Calculated properties

Calculations on IrSn₁₄Ti₄SbO₄₀ (space group P-1) with r2SCANh yield a volume of 12 Å³ per atom.

Calculations on MgSc2Nb4S3 (space group I4/mmm) with r2SCAN+rVV10 yield a volume of 18 Å³ per atom.

Calculations on In (space group P-3m1) with r2SCAN+rVV10 yield a volume of 28 Å³ per atom. In the lab, In (I4/mmm) shows a volume of 25.49 Å³/atom (diffraction).

With DFT (r2SCAN), we obtain for Cu2ZnO4 (space group Fd-3m) a volume of 10 Å³ per atom.